r2SCAN meta-GGA gives AlBN2 in Pm a calculated max. energy gap near E_F of 1.946 eV and a calculated energy gap between occupied and unoccupied states of 1.946 eV.

HSEsol predicts that Cl_{O} (next to 1 Ti) in tetragonal lead titanate (8.33% Cl) has a calculated max. energy gap near E_F of 2.058 eV, a calculated energy gap between occupied and unoccupied states of 0.668 eV, a net spin magnetization integrated over the cell of 1 Bohr magnetons and a largest on-site spin moment of 0.771 Bohr magnetons.

DFT (PBE) predicts that neutral In_{As} in rhombohedral ordered In0.5Ga0.5P0.5As0.5 in #160 (28-atom cell) (remark: doubtful: the moment doesn't fit the electron count, so bands are partly filled on this k-mesh) has a calculated max. energy gap near E_F of 0.362 eV and a calculated energy gap between occupied and unoccupied states of 0.000 eV.

HSE06@PBE predicts that neutral V_{O} (next to 1 Cd and 3 Mg) in trigonal MgCdZnO3 in #156 (24-atom cell) has a calculated max. energy gap near E_F of 1.988 eV and a calculated energy gap between occupied and unoccupied states of 1.988 eV.

optB88-vdW gives In_{Cd} (site 2 of 2) in trigonal MgCdZnS3 in #156 (1 in 6) a calculated max. energy gap near E_F of 1.258 eV and a calculated energy gap between occupied and unoccupied states of 0.000 eV.

rSCAN predicts that orthorhombic ordered Si0.5Ge0.5O2 in #65 (under -2.25% of biaxial strain in the (001) plane ({001} on the underlying tetragonal axes)) has a calculated max. energy gap near E_F of 4.108 eV and a calculated energy gap between occupied and unoccupied states of 4.108 eV.

DFT (PBEsol) gives N substituting for O (next to 3 Mg and 2 Zn) in MgZnO2 in P-6m2 (25% N) (remark: doubtful: the moment doesn't fit the electron count, so bands are partly filled on this k-mesh) a calculated max. energy gap near E_F of 0.906 eV and a calculated energy gap between occupied and unoccupied states of 0.000 eV. Experimentally, MgZnO2 (alloy, P63mc) has a band gap of 4.5 eV (film).

HSE06@PBE gives SnSi5C6 in P3m1 a calculated max. energy gap near E_F of 1.589 eV and a calculated energy gap between occupied and unoccupied states of 1.589 eV.

HSE06@PBE gives orthorhombic CsCNS in #62 a calculated max. energy gap near E_F of 5.529 eV and a calculated energy gap between occupied and unoccupied states of 5.529 eV.

DFT (PBEsol) predicts that a neutral Al-on-As antisite in Al3PAs2 in I-4m2 (30-atom cell) (remark: doubtful) has a calculated max. energy gap near E_F of 0.366 eV.

r2SCAN meta-GGA gives Pb substituting for Bi (site 3 of 4) in a sheet of SnGeBi4Se8 (12.5% Pb) a calculated max. energy gap near E_F of 0.324 eV and a calculated energy gap between occupied and unoccupied states of 0.000 eV.

DFT (PBEsol) gives orthorhombic Mg4H7F in #38 a calculated max. energy gap near E_F of 3.750 eV and a calculated energy gap between occupied and unoccupied states of 3.750 eV.